Simulation summary

formula & space group & case & functional & result & measured \\
\hline
tetragonal Cs$_{2}$HAuBr$_{6}$ & I4/mmm & on the lattice of Cs2HAuI6 & HSE06 & mean distance to the nearest neighbour 2.582 Å; mean distance from the Br site to its first shell of neighbours 2.199 Å & - \\
Ga2BPAs2 & Imm2 & - & r2SCAN & calculated band gap 0.60 eV & - \\
orthorhombic La$_{2}$O$_{3}$ & Pnma & - & r2SCAN & volume 15.8 Å³ per atom & La2O3 (Ia-3): volume = 18.62 Å³/atom (diffraction) \\
tetragonal ordered InP$_{0.25}$As$_{0.5}$Sb$_{0.25}$ & I$\bar{4}$ & - & r2SCAN & median energy of the optical transitions 3.300 eV & - \\